We ran M06 on GaCl$_2$I [P$\bar{1}$] (at 2 GPa) and found that its computed smallest direct gap is 4.889 eV. We ran HSE06 on Ba$_2$CaB$_2$Se$_4$O$_2$ [P$\bar{1}$] and found that its computed smallest direct gap is 3.625 eV. We ran GW (G0W0 from r2SCAN) on PCl2Br [P1] and found that its computed smallest direct gap is 4.440 eV. Experiment gives unstrained AlSb (zincblende, F-43m) a smallest direct gap of 2.3 eV (295 K, critical point E0, electroreflectance). We ran TASK on aluminum antimonide (AlSb) [F$\bar{4}$3m] (+1.5% biaxial strain in the (110) plane, other dimensions held) and found that its computed smallest direct gap is 2.628 eV. When GaAl$_2$P$_3$ [P3m1] (-3.6% biaxial strain in the (0001) plane, other dimensions held) is calculated with GLLB-SC, the computed smallest direct gap is 3.486 eV. When Sc$_2$CS [R3m] (-1% biaxial strain in the (0001) plane) is calculated with HSE06, the computed smallest direct gap is 1.321 eV. When VTaO$_5$ [C2/c] is calculated with HSE06, the computed smallest direct gap is 4.021 eV. When In$_2$SSe$_2$ [I4$_1$md] is calculated with r2SCAN0, the computed smallest direct gap is 3.232 eV. When KLaIn$_2$Br$_6$ [R3] is calculated with HISS+SOC, the computed smallest direct gap is 4.405 eV. We ran TPSSh on Cu3VO3Te [R3m] and found that its computed smallest direct gap is 2.429 eV. We ran vdW-DF-cx on HfRuAl$_2$ [F$\bar{4}$3m] (on the lattice of TiRuAl2) and found that its computed smallest direct gap is 0.265 eV. When Cd$_4$ZnS$_5$ [I$\bar{4}$m2] is calculated with HSE06, the computed smallest direct gap is 2.268 eV. Measurements on BaZr0.5Sn0.5O3 (alloy, Pm-3m) find a band gap of 4.2 eV (UV-vis diffuse reflectance at room temperature). When Ba$_2$ZrSnO$_6$ [Fm$\bar{3}$m] is calculated with DD-RSH-CAM, the computed smallest direct gap is 7.091 eV. When bulk Janus 3R-MoSSe (+1.5% biaxial strain in the (0001) plane) is calculated with vdW-DF, the computed smallest direct gap is 1.429 eV. When GaBr$_2$I [P$\bar{1}$] (at 4 GPa) is calculated with BEEF-vdW, the computed smallest direct gap is 2.433 eV. We ran M06-SX on Y2ScGaN4 [Pmmm] (on the lattice of Y2ScInN4) and found that its computed smallest direct gap is 1.702 eV.